Simulation summary

Compound	Symmetry	System	experimental value	Method	Remark	Result
CaCoIn2	No. 63	-	-	SevenNet-l3i5 (machine-learned potential)	-	arithmetic mean of the Voigt and Reuss shear moduli 19.50 GPa; isotropic Young's modulus in the Voigt–Reuss–Hill (VRH) scheme 52.27 GPa; Hill-averaged Poisson ratio 0.341; polycrystalline longitudinal sound velocity 3.590 km s⁻¹; speed of sound (shear waves, polycrystal) 1.766 km s⁻¹; Debye temperature from elastic constants 211.2 K
C10H2Cl2O2S2	No. 14	at 8 GPa	-	PET-OMat-S+D3(BJ) (machine-learned potential)	-	lowest optical-branch frequency at the BZ center (negative for an imaginary mode) 27.74 cm^-1
YV2O6	P-31m	-	-	DFT (LDA)	-	net spin moment 0.1 μ_B/atom
ZrAl3-type Pd3In	No. 139	+1% biaxial strain in the (001) plane	-	PET-OMat-S (machine-learned potential)	-	E_strained − E_unstrained 1.048 meV/atom; average of the two in-plane principal stresses (tension taken as positive) 0.993 GPa
Rb2LiAuH6	No. 139	-	-	PBEsol+D3	-	hole effective mass mh* harmonically averaged over directions 0.825 m0
BaMnSi	P213	-	-	DFT-PBE	-	net spin moment 1.1 μ_B/atom
YLuMg2P2O2	P2/m	-	-	DFT (r2SCAN)	-	V/N 17 Å³ per atom
Zr3S2SeTe3	R3	-	-	rev-vdW-DF2	-	optical reflectance for 589 nm light 31.40 %; real part of the complex refractive index at 589 nm 2.264; 589 nm extinction coefficient 1.596; real part of the complex refractive index at 193 nm 1.856; 193 nm extinction coefficient 1.749
MgY2Ni4Si3	No. 115	-	-	DFT-PBEsol	-	V/N 15 Å³ per atom
GaAl4BP6	No. 8	+1% uniaxial strain along [010]	-	optB88-vdW	-	calculated lowest direct bandgap 1.176 eV
Mg6CuGa	No. 38	+1.5% shear strain between [100] and [010]	-	DFT-PBEsol	doubtful: the k-mesh, or the interpolation on it, may be too coarse	D(E) averaged from about 0.2 eV below to about 0.2 eV above EF 0.292 states/eV per atom
Li2ReS3	No. 167	-	-	N12	-	V/N 14 Å³ per atom
Ba2LaRuO6	No. 148	+3% uniaxial strain along [0001]	-	DFT (r2SCAN)	-	net spin moment 0.3 μ_B/atom
Na2HfF6	Immm	-	-	r²SCANh	-	calculated lowest direct bandgap 8.236 eV
C4F6	No. 166	at 1.5 GPa	-	HSE06+D3	doubtful	hole effective mass mh* harmonically averaged over directions 7.906 m0
Zr3Ni4Ge2Si2	Immm	-	-	DFT (r2SCAN)	-	D(E) averaged from about 0.4 eV below to about 0.4 eV above EF 0.377 states/eV per atom
Cs2InH5	No. 123	+2% uniaxial strain along [110]	-	hybrid DFT (HSE06)	-	V/N 22 Å³ per atom
CH3BrClF	Pnma	-	-	r²SCAN+rVV10	doubtful	me* 2.30 m0
BeCd3TeS3	No. 38	on the lattice of BeHg3TeS3	-	BEEF-vdW	-	median ħω of optical transitions 4.824 eV
Se3Te2	Cc	+3.6% biaxial strain in the (001) plane	-	rev-vdW-DF2	-	V/N 37 Å³ per atom
Ti2SiC	P63/mmc	-	a = 3.047, c = 12.804 Å (powder XRD)	DFT (r2SCAN)	-	crystallographic density Dx 4.374 g/cc; mean nearest-neighbour (NN) spacing 2.259 Å; lattice parameter along the a axis 3.051 Å; lattice constant c 12.79 Å; Ti-site bond length averaged over the 3 nearest neighbours 2.119 Å
VCrAs2	No. 26	-	-	PBEsol+DMFT	-	calculated E_gap 0.0 eV
Ni7GaAs2	I4/mmm	-	-	DFT (r2SCAN)	-	V/N 12 Å³ per atom
Pb4Zn2S3Se3	C2/m	-	-	DFT (r2SCAN)	-	ΔEf -0.6 eV/atom